At the MACE-MPA-0 (machine-learned potential) level, triclinic Sr6Al4As5P3 in P1 shows a shear modulus (Hill average) of 27.23 GPa, a Young's modulus (Hill average) of 68.93 GPa, a highest zone-centre vibration of the computed cell of 369.4 cm⁻¹, an energy of mixing from Sr3Al2P4 and Sr3Al2As4 in the C2/c structure of 1.730 meV/atom, a Poisson's ratio (Hill average) of 0.266 and a longitudinal speed of sound in a polycrystal of 4.708 km/s.

At the DFT-r2SCAN level, tetragonal NbMoIr2Al4 in P-4m2 shows a density of states within about 0.2 eV of the Fermi level of 0.502 states/eV per atom.

According to DFT-r2SCAN, rhombohedral NaRb2TlCl6 in R-3 (remark: without LO-TO splitting) has a highest zone-center phonon of 270 cm⁻¹.

According to MS-PBEl, PtAg3 in Pm-3m (+1% uniaxial strain along [111]) has a volume of 16 Å³ per atom.

At the DFT-r2SCAN level, tetragonal MoPt2Co in P4/mmm shows a volume of 14 Å³ per atom.

According to PET-OMAD-S (machine-learned potential), Ti6ZnAl in Pm-3 has a shear modulus (Hill average) of 53.89 GPa, a Young's modulus (Hill average) of 138.9 GPa, an elastic constant C11 of 197.5 GPa, an elastic constant C12 of 65.52 GPa, an elastic constant C44 of 47.05 GPa and a Poisson's ratio (Hill average) of 0.289.

According to optB88-vdW, monoclinic W2Mo2Te3S3Se2 in Pm has a hole mass (harmonic mean over directions) of 1.190 m_e.

At the DFT-PBEsol level, tetragonal MgCuP in P4/nmm shows a shear modulus (Hill average) of 49.14 GPa, a Young's modulus (Hill average) of 126.9 GPa, an energy relative to the F-43m structure of -75.91 meV/atom, a Poisson's ratio (Hill average) of 0.291, a longitudinal speed of sound in a polycrystal of 6.127 km/s and a transverse speed of sound in a polycrystal of 3.324 km/s.

According to DFT-r2SCAN, MgHg4STe4 in I-4m2 (-1.5% biaxial strain in the (001) plane) has a lattice constant a of 4.500 Å, a lattice constant c of 32.41 Å, a density of 6.928 g/cm³, a mean distance to the nearest neighbour of 2.749 Å, a shortest distance from Te to its first shell of neighbours of 2.781 Å and a longest distance from Te to its first shell of neighbours of 2.834 Å.

At the DFT-r2SCAN level, cubic Sc2IrZn in Fm-3m shows an electron-phonon coupling constant λ of 0.336 and an electrons' mean free path at 300 K of 6.990 nm.

According to DFT-PBEsol, TiPt6Pd in P4/mmm (at 5 GPa) (remark: without LO-TO splitting) has a highest zone-center phonon of 214 cm⁻¹.

At the DFT (LDA) level, monoclinic LaBi2Sb in C2/m shows a density of states within about 0.4 eV of the Fermi level of 0.544 states/eV per atom.

At the DFT-PBEsol level, orthorhombic La2Ag3AuSi4 in C222 shows a volume of 19 Å³ per atom.

According to DFT-HSE06, rhombohedral Ba3Lu4O9 in R32 (biaxially strained by +2% in the (0001) plane) has a computed smallest direct gap of 4.546 eV. Experiment gives unstrained Ba3Lu4O9 (R3) a band gap of 5.64 eV (powder, diffuse reflectance).

According to MACE-MPA-0 (machine-learned potential), cubic PdCu4Sb in F-43m (under an applied pressure of 8 GPa) has a volume of 13 Å³ per atom.

According to MS0, rhombohedral BaCu2Al in R-3m has a volume of 23 Å³ per atom.

At the DFT (LDA) level, cubic Hf3InB in Pm-3m shows a density of states within about 0.2 eV of the Fermi level of 0.496 states/eV per atom.

At the DFT-PBEsol level, cubic VRu2Cd in Fm-3m (under an applied pressure of 10 GPa) (remark: without LO-TO splitting) shows a highest zone-center phonon of 245 cm⁻¹.

According to WC, BaCdBiF in P4/nmm has a volume of 26 Å³ per atom.

According to DFT-r2SCAN, orthorhombic SnPtTe4 in Imma has an elastic Debye temperature of 167.7 K.

At the DFT-r2SCAN level, Sr2PbO4 in Cmce shows a formation energy of -2.2 eV per atom. In experiments on Sr2PbO4 (Pbam), the formation enthalpy is -1565 kJ/mol (powder, 298.15 K, isoperibol solution calorimetry in 6M HCl).

At the DFT-PBEsol level, cubic K2NaZnF6 in Fm-3m shows a volume of 14 Å³ per atom.

According to DFT-r2SCAN, orthorhombic SnSiO4 in Cmmm (+1% uniaxial strain parallel to [001]) has a volume of 10 Å³ per atom.

According to CAM-B3LYP, monoclinic Pb6S3Se2Te in C2/m has a computed smallest direct gap of 3.376 eV.

At the DFT-HSE06 level, tetragonal LaC in I4/mmm (remark: doubtful: it includes the strain energy of another functional's geometry) shows a formation energy of 0.3 eV per atom.

According to DFT-r2SCAN, cubic K2SnH6 in Fm-3m has an electron effective mass of 0.40 electron masses.

At the DFT-PBEsol level, rhombohedral CaRhZn2 in R3m shows a density of states within about 0.2 eV of the Fermi level of 0.506 states/eV per atom, a mean Fermi velocity of 4.619 10⁵ m/s, a shear modulus (Hill average) of 24.15 GPa, a Young's modulus (Hill average) of 64.23 GPa, an elastic constant C11 of 141.9 GPa and an elastic constant C12 of 81.19 GPa.

At the DFT-PBEsol level, monoclinic Fe2P2O7 in C2/m shows a lowest optical phonon at the zone centre (negative if imaginary) of 54.39 cm⁻¹.

According to DFT-r2SCAN, tetragonal ScPdCu in I4mm has a density of states within about 0.2 eV of the Fermi level of 0.576 states/eV per atom, a mean Fermi velocity of 4.281 10⁵ m/s, a Drude plasma energy (mean over directions) of 4.651 eV, a Drude plasma energy (in the basal plane) of 4.657 eV, a Drude plasma energy (along c) of 4.639 eV and a resistivity times mean free path, ρλ (mean over directions) of 11.41 10⁻¹⁶ Ω m².

According to DFT (LDA), orthorhombic Al4PAs3 in Pmm2 (-4.5% uniaxial strain parallel to [001]) has a volume of 21 Å³ per atom.

According to PET-MAD-S 1.6 (machine-learned potential), tetragonal MgScHf2N in P4/mmm has a volume of 18 Å³ per atom.

At the DFT-HSE06 level, triclinic CuAgCdSiSe2Te2 in P1 shows a density of 5.585 g/cm³, a mean distance to the nearest neighbour of 2.472 Å, a lattice constant a of 6.031 Å, a lattice constant b of 6.052 Å, a lattice constant c of 7.213 Å and a mean distance from Cu to its 4 nearest neighbours of 2.524 Å.